{"compound": "Cu3Au", "space_group": "Pmmn", "method": "r2SCAN meta-GGA", "atomic volume [A^3/atom]": 13.0, "lab value": "Cu3Au (Pm-3m): volume 13.08 Å³/atom (diffraction)"}
{"compound": "BaSrMnSe3", "space_group": "Cmcm", "method": "r²SCAN+rVV10", "atomic volume [A^3/atom]": 29.6}
{"compound": "NaSrSn2", "space_group": "Cmcm", "method": "r2SCAN meta-GGA", "atomic volume [A^3/atom]": 32.4}
{"compound": "monoclinic Rb₂PuI₂Cl₄", "space_group": "#12", "method": "r²SCAN+rVV10", "atomic volume [A^3/atom]": 35.4}